## TaNb₃As₂P₂ (#8)
PET-OMat-S (machine-learned potential) results
remark: without LO-TO splitting
top zone-centre optical mode: 364 1/cm

## AlN (aluminum nitride) (#187)
rev-vdW-DF2 results
remark: without LO-TO splitting
top zone-centre optical mode: 845 1/cm
lab value: AlN (F-43m): highest zone-centre phonon = 646 cm⁻¹ (film, infrared spectroscopic ellipsometry)

## Li₂Sr (#227)
PBEsol results
remark: without LO-TO splitting
top zone-centre optical mode: 275 1/cm

## SiS2 (I-42d), on the lattice of GeS2
PBE results
remark: without LO-TO splitting
top zone-centre optical mode: 501 1/cm
lab value: unstrained SiS2 (bulk chain structure of edge-sharing tetrahedra, Ibam): highest zone-centre phonon = 630 cm⁻¹ (Raman)

## Ti₂CO₂ (#119)
BLYP results
remark: without LO-TO splitting
top zone-centre optical mode: 719 1/cm

## HfSn₃O₈ (#21)
PBEsol results
remark: without LO-TO splitting
top zone-centre optical mode: 756 1/cm

## Bi₂FeInO₆ (#146)
MACE-MPA-0 (machine-learned potential) results
remark: without LO-TO splitting
top zone-centre optical mode: 576 1/cm

## ZrPCl (#156), (0001) biaxial strain, ε = +1.2%
LDA results
remark: without LO-TO splitting
top zone-centre optical mode: 354 1/cm

## Na₂HCl (#166), +1% (101̄0) biaxial strain, out-of-plane dimension fixed
PBEsol+D3(BJ) results
remark: without LO-TO splitting
top zone-centre optical mode: 685 1/cm

## FeNi (#221)
EAM (force field) results
remark: without LO-TO splitting
top zone-centre optical mode: 265 1/cm

## PbSn₂SSe₂ (#164), (112̄0) biaxial strain, ε = -1.2%
PET-OMat-S (machine-learned potential) results
remark: without LO-TO splitting
top zone-centre optical mode: 188 1/cm

## ordered HgS₀.₅Se₀.₅ (#160)
PET-OMat-S (machine-learned potential) results
remark: without LO-TO splitting
top zone-centre optical mode: 225 1/cm